Calculated properties

VMg₄O₅ (No. 87) by r2SCAN+U => bulk elastic modulus 171 GPa
Nb2Mo (I4/mmm) by r2SCAN+rVV10 => bulk elastic modulus 208 GPa
Y5ZrN6 (C2/m) by r²SCAN => bulk elastic modulus 184 GPa
BiGdTe₃ (No. 160) by r2SCAN+rVV10 => bulk elastic modulus 30 GPa
PbGd2Se4 (P2/m) by r²SCAN => bulk elastic modulus 44 GPa
In₂ZnAg₂S₅ (No. 20) by r2SCAN+rVV10 => bulk elastic modulus 66 GPa
1T-TiTe2 (P-3m1) by r2SCAN+rVV10 => bulk elastic modulus 31 GPa [observed: bulk modulus = 28.6 GPa (1T, CdI2-type trigonal, powder, high-pressure synchrotron XRD)]
Tm₂CaO₄ (No. 62) by r²SCAN => bulk elastic modulus 124 GPa
Gd2MoO6 (C2/c) by r²SCAN => bulk elastic modulus 119 GPa
zirconium mononitride (No. 194) by r²SCAN => bulk elastic modulus 258 GPa [observed: ZrN (Fm-3m): bulk modulus = 216 GPa (single crystal, from measured single-crystal elastic constants)]
Co7Ge (Pmm2) by r²SCAN => bulk elastic modulus 206 GPa
ordered ScSe₀.₅S₀.₅ (No. 123) by r²SCAN => bulk elastic modulus 96 GPa
Mg₃Dy (No. 225) by r2SCAN+rVV10 => bulk elastic modulus 44 GPa
Bi₃Ba₅O (No. 140) by r²SCAN => bulk elastic modulus 27 GPa
VTi₅C₅ (No. 12) by r²SCAN => bulk elastic modulus 236 GPa
ordered Hg₀.₂Zn₀.₈Se (No. 160) by r2SCAN+rVV10 => bulk elastic modulus 64 GPa